With DFT (r2SCAN), we obtain for the Nd3Ni7B2(0001) surface (P63/mmc) (remark: on (0001), nearest to Ni) an energy of CH4's fragments side by side in r2SCAN of -0.84 eV.
With HSE06+D3, we obtain for TlLuSe2 (R-3m) a magnetic moment of 0.0 μB/atom.
Calculations on the CaNd3Ru4O12(10-3) surface (Pm) with DFT (r2SCAN) yield a surface energy of 1.5 J/m2.
With DFT (r2SCAN), we obtain for Si3N4 (P6/m) a formation energy of -1.2 eV/atom. When Si3N4 (P63) is measured, the formation enthalpy is -828 kJ/mol (powder, 298.15 K, fluorine combustion calorimetry).
With hybrid DFT (HSE06), we obtain for NaBiSe2 (Fd-3m) a calculated least direct gap of 2.18 eV.
With DFT (r2SCAN), we obtain for HfTa2Co2CuInSn2 (Imm2) a volume of 18 Å³/atom.
With DFT (r2SCAN), we obtain for a neutral zinc-site vacancy (VZn) in TlAg2Zn2(AsO4)3 (C2/c) (remark: unsure) a change of the net moment by a vacancy of 0.00 μB.
With DFT (r2SCAN), we obtain for MgSnO2(OH)2 (C2/m) a calculated band gap of 3.7 eV.
With DFT (r2SCAN), we obtain for CuTiSe2 (P21/m) a shear modulus of 33 GPa and a Young's modulus of 83 GPa.
With DFT (r2SCAN), we obtain for PmTa26C27 (P-3m1) a volume of 11 Å³/atom.
Calculations on the tetragonal CaTiO3(100) surface with DFT (r2SCAN) yield an ionization potential of 6.5 eV.
Calculations on CaNdNiTaO6 (P21) with r2SCAN+U, with HSE06's ε∞ yield a static dielectric constant of 19.
With DFT (r2SCAN), we obtain for Mn2Pd9I (P-4m2) a formation energy of -0.2 eV/atom.
Calculations on Zn3BeO4 (Cm) with hybrid DFT (HSE06) yield a volume of 11 Å³/atom.
Calculations on the Ni12In6TaTe12(12-1) surface (P21/m) (non-spin-polarized) with r2SCAN+rVV10 yield a work function of 4.7 eV.
With DFT (r2SCAN), we obtain for CuAu4 (R-3m) a shear modulus of 22 GPa and a Young's modulus of 62 GPa.
With DFT (r2SCAN), we obtain for K2Ti5N7 (R-3m) (remark: with most of the surface rearranged) a mean surface energy of the equilibrium shape of 0.88 J/m², a share of the equilibrium shape on its main form of face of 64 %, a flatness of the equilibrium shape of 1.58, an elongation of the equilibrium shape of 1, a sphericity of the equilibrium shape of 0.82 and a formation energy of a 5 nm particle of -1.388 eV per atom.
With HSE06, with the vacuum from r2SCAN+rVV10, we obtain for the Li2HfCl6(0001) surface (R-3) an ionisation energy by HSE06 of 8.88 eV and an electron affinity by HSE06 at the most stable face of 3.49 eV.
With DFT (r2SCAN), we obtain for La3Si4 (Immm) (remark: the magnetic order is undecided) a magnetic moment of 0.1 μB/atom.
Calculations on CsZnAmSe2S (Cmcm) with DFT (r2SCAN) yield a volume of 30 Å³/atom.
With r2SCAN+rVV10, we obtain for Mg2HgTe3 (Cc) a bulk modulus of 40 GPa.
Calculations on Ca4Zn2As2Te3 (P-3m1) with r2SCAN+rVV10 yield a volume of 26 Å³/atom.
With DFT (r2SCAN), we obtain for HfMo2In2C2 (P63/mmc) a density of 9.67 g/cm³, an energy above competing phases of 25 meV/atom, a cohesive energy of 5.74 eV/atom and a states at Fermi level of 0.45 per eV per atom.
With DFT (r2SCAN), we obtain for Mn3FeSb4 (P-3m1) a magnetic moment of 1.7 μB/atom.